Calculated properties

Within HISS, monoclinic Co2Ag2Ir3 (space group Cm) (under biaxial strain of +1.6% in the (001) plane, other dimensions fixed) is found to have a total magnetic moment per atom of 0.88 μB/atom.
Within PBEsol, tetragonal Co2CuIn2 (space group I4/mmm) (ε_[100] = -1.2%, uniaxial) is found to have a total magnetic moment per atom of 0.60 μB/atom.
Within PBEsol, tetragonal MnFe6Co (space group P4/mmm) (under uniaxial strain of +1.5% in the [001] direction, other dimensions fixed) is found to have a total magnetic moment per atom of 2.03 μB/atom.
tetragonal manganous sulfide (MnS) (space group P4_2/mnm) (external pressure of 10 GPa) was studied in LDA, where its total magnetic moment per atom equals 0.00 μB/atom.
Within LDA, rhombohedral divanadium trioxide (biaxial ε∥ = +0.5%, (11-20) plane) is found to have a total magnetic moment per atom of 0.45 μB/atom.
orthorhombic Fe2Te (space group Cmcm) (using the Ni2Te cell parameters) was studied in HISS, where its total magnetic moment per atom equals 1.96 μB/atom.
Mo3VS8 (space group P-6m2) (at 1.5 GPa) was studied in r2SCAN+rVV10, where its total magnetic moment per atom equals 0.08 μB/atom.
TiNiSi2 (space group Pmmm) (on the lattice of TiPtSi2) was studied in AM05, where its total magnetic moment per atom equals 0.00 μB/atom.
Within r2SCAN, rhombohedral Mn2CrGeS6 (space group R3) (ε_[0001] = +4.5%, uniaxial) is found to have a total magnetic moment per atom of 1.01 μB/atom.
Within HSE06, CrInTe4 (space group P2/m) is found to have a total magnetic moment per atom of 0.00 μB/atom.
TiAg (space group Imma) was studied in HSE12s, where its total magnetic moment per atom equals 1.04 μB/atom.
Within PBEsol+SOC, HoSeH (space group P-6m2) (remark: not the ground state) is found to have a total magnetic moment per atom of 1.27 μB/atom.
rhombohedral H6VO3F3 (space group R3m) (external pressure of 6 GPa) was studied in r2SCANh, where its total magnetic moment per atom equals 0.15 μB/atom.
Within PBEsol, tetragonal ZnV2O4 (biaxial ε∥ = +3%, (100) plane) is found to have a total magnetic moment per atom of 0.00 μB/atom.
tetragonal UPTe (space group P4/nmm) was studied in BEEF-vdW, where its total magnetic moment per atom equals 0.69 μB/atom. Experimentally, UPTe (I4/mmm) has a saturation moment per atom of 0.4567 μB (5 K, spontaneous moment from easy-axis magnetisation).
Within HSE06, cubic CsMnC3N3 (space group Fm-3m) (ε_[111] = -2.25%, uniaxial) is found to have a total magnetic moment per atom of 0.12 μB/atom.
Within LDA, monoclinic iron digermanide (FeGe2) (space group C2/m) is found to have a total magnetic moment per atom of 0.13 μB/atom.
orthorhombic Mn2B2Ge (space group Cmmm) was studied in BLYP, where its total magnetic moment per atom equals 0.28 μB/atom.
Within LDA, trigonal Cr2Ga2Se5 (space group P-3m1) is found to have a total magnetic moment per atom of 0.79 μB/atom.
monoclinic Cr3Mg4Al4 (space group Cm) was studied in PBEsol, where its total magnetic moment per atom equals 0.90 μB/atom.
tetragonal Mn3Co4Ge (space group P4/mmm) was studied in SOGGA, where its total magnetic moment per atom equals 1.63 μB/atom.
orthorhombic IrCo5Ag2 (space group Amm2) (ε_[001] = -0.5%, uniaxial) was studied in HSE06, where its total magnetic moment per atom equals 1.43 μB/atom.
Within r2SCAN, orthorhombic ordered CoGe0.5Si0.5 (space group Pmma) (using the Pt2GeSi cell parameters) is found to have a total magnetic moment per atom of 0.54 μB/atom.
Within WC, tetragonal CoNi5In2 (space group I4/mmm) is found to have a total magnetic moment per atom of 0.33 μB/atom.